PBEsol predicts that Pb3SnSeTe3 (P4/mmm) (+1% uniaxial strain along [110], other dimensions held) has a mean nearest-neighbour distance of 3.102 Å, a d_min(Te–first shell) of 3.119 Å and a largest Te–ligand distance in the first coordination shell of 3.266 Å.

PET-OMAD-S (machine-learned potential) predicts that NaCdC12 (P6/mmm) has a heat of formation of 0.0 eV per atom.

PBEsol predicts that Pb2SnCrS6 (Amm2) has a heat of formation of -0.4 eV per atom.

rev-vdW-DF2 predicts that Ge2Ti2Te5 (P-3m1) (+2% uniaxial strain along [11-20]) has a DOS within ~0.2 eV of E_F of 0.786 states/eV per atom, a strain-induced change in total energy of 1.777 meV/atom and a σ (uniaxial, tension positive) of 1.098 GPa.

PBE gives Tl2ZnZrS4 (C2/m) (+1% biaxial strain in the (001) plane) a calculated band gap E_g of 1.0 eV.

SCAN gives NiHg (Pm-3m) (remark: without LO-TO splitting) a highest Γ-point phonon frequency of 177 cm-1.

PBE+D3(BJ) predicts that KLaSn2O6 (P4/mmm) (+2% uniaxial strain along [001], other dimensions held) (remark: doubtful) has a hole effective mass (harmonic mean over directions) of 1.797 m_e.

PBEsol predicts that ScNbO4 (P-4m2) (remark: without LO-TO splitting) has a highest Γ-point phonon frequency of 659 cm-1.

PBEsol predicts that a two-dimensional structure of YVS6 (+2.4% biaxial strain in its plane) (remark: doubtful: the average over energy may be far from the value at the Fermi level itself, and can even change the other way) has a DOS within ~0.2 eV of E_F of 0.328 states/eV per atom.

PET-OMat-S (machine-learned potential) predicts that RuIr3O8 (Cmmm) (remark: without LO-TO splitting) has a highest Γ-point phonon frequency of 729 cm-1.

Measurements on Ca6MnN5 (P63/mcm) find a = 6.227, c = 12.312 Å (powder X-ray diffraction). PBEsol predicts that Ca6MnN5 (P63/mcm) (spins alternating (0001) planes) has a unit-cell edge length a of 6.156 Å, a c-axis lattice parameter of 12.20 Å, a calculated density of 3.032 g/cm^3 and a mean nearest-neighbour distance of 2.176 Å.

As measured, TaN (phase not stated) has a bulk modulus of 288 GPa. PBEsol gives delta-TaN a B_0 of 360 GPa.

MACE-MPA-0 (machine-learned potential) gives SnSi4C5 (P3m1) a lowest optical phonon frequency at Γ (imaginary shown as negative) of 91.79 cm-1.

r2SCAN predicts that Co3Ni2Si10 (C2/m) (-1% uniaxial strain along [100]) has a largest Co–ligand distance in the first coordination shell of 2.319 Å and an average transverse strain of 0.275 %.

MACE-MPA-0 (machine-learned potential) gives Ba2PbRuO6 (C2/m) a lowest optical phonon frequency at Γ (imaginary shown as negative) of 64.14 cm-1.

LAK gives AuInTeSe (R3m) a DOS within ~0.2 eV of E_F of 0.515 states/eV per atom and an average band velocity magnitude at E_F of 5.836 10⁵ m/s.